GGA-PBEsol run on Ta2Cr2C3 in R-3m finished: atomic volume = 10.6 Å³ per atom
HSE06+D3 run on Si2Se in Pmmn, orthorhombic finished: atomic volume = 20.7 Å³ per atom
r²SCAN run on Na2MgSiO4 in Pc, monoclinic finished: atomic volume = 12.5 Å³ per atom [experiment: volume = 12.65 Å³/atom (diffraction)]
r²SCAN run on CuInAl4S8 in F-43m, cubic finished: atomic volume = 18.4 Å³ per atom
r²SCAN run on NaCl-type dysprosium bismuthide finished: atomic volume = 31.2 Å³ per atom
r²SCAN run on AlZr4N3 in P63/mmc finished: atomic volume = 14.2 Å³ per atom
r²SCAN run on Cu2Ge in P6_3/mmc, hexagonal finished: atomic volume = 13.3 Å³ per atom
r²SCAN run on Pd8CuSb2 in Immm, orthorhombic finished: atomic volume = 16.1 Å³ per atom
r2SCAN+rVV10 run on SrPd6Sn4 in P-6m2, hexagonal finished: atomic volume = 19.4 Å³ per atom
r2SCAN+rVV10 run on MgP4O6Cl10 in P-1, triclinic finished: atomic volume = 22.2 Å³ per atom [experiment: volume = 23.18 Å³/atom (diffraction)]
r²SCAN run on Th2Hg3Sn3 in Pmmm, orthorhombic finished: atomic volume = 26.1 Å³ per atom
r²SCAN run on MnSn2O6 in P4_2/mnm, tetragonal finished: atomic volume = 11.1 Å³ per atom
r2SCAN+U run on MnVO4 in Imma, orthorhombic finished: atomic volume = 10.6 Å³ per atom
r²SCAN run on MgZn2BeO4 in Pmn2_1, orthorhombic finished: atomic volume = 10.3 Å³ per atom
r²SCAN run on Nd3Rh3Si in C2/m, monoclinic finished: atomic volume = 21.8 Å³ per atom
r²SCAN run on ordered Hf0.875Zr0.125O2 in P-1, triclinic finished: atomic volume = 11.6 Å³ per atom
optB86b-vdW run on La2TeI2 in R-3m, rhombohedral finished: atomic volume = 38.1 Å³ per atom
HSE run on Sc3AsTe3 in P2_1/m, monoclinic finished: atomic volume = 26.9 Å³ per atom
HSE run on zinc blende cobalt(II) oxide in F-43m, cubic finished: atomic volume = 11.8 Å³ per atom [experiment: CoO (Fm-3m): volume = 9.71 Å³/atom (diffraction)]
r²SCAN run on CuIr2Te4 in Fd-3m, cubic finished: atomic volume = 24.2 Å³ per atom
r²SCAN run on Na2Pd3Sn5 in Pnma finished: atomic volume = 21.8 Å³ per atom
GGA-PBEsol run on Y2Zr2N3 in R-3m, rhombohedral finished: atomic volume = 14.9 Å³ per atom
r²SCAN run on Sc8C2N3 in C2/m, monoclinic finished: atomic volume = 14.8 Å³ per atom
r2SCAN0 run on lithium hexafluorotitanate in P4_2/mnm, tetragonal finished: atomic volume = 10.3 Å³ per atom [experiment: volume = 10.64 Å³/atom (diffraction)]
r2SCAN+rVV10 run on LiTiO2 in I4_1/amd, tetragonal finished: atomic volume = 8.6 Å³ per atom
HSE run on Tl2GeS3 in P-1, triclinic finished: atomic volume = 29.4 Å³ per atom
r²SCAN run on SrRh2P2 in I4/mmm, tetragonal finished: atomic volume = 18.4 Å³ per atom
r²SCAN run on Na2ZnGe3 in Cm, monoclinic finished: atomic volume = 20.0 Å³ per atom
r²SCAN run on Mg4Zr3 in I4/mmm finished: atomic volume = 22.6 Å³ per atom
r2SCAN+rVV10 run on CuHf4N3 in R-3m, rhombohedral finished: atomic volume = 13.1 Å³ per atom
r²SCAN run on LiNiMnO4 in Imma, orthorhombic finished: atomic volume = 9.5 Å³ per atom
r2SCAN+rVV10 run on BiRhTe in P213 finished: atomic volume = 23.3 Å³ per atom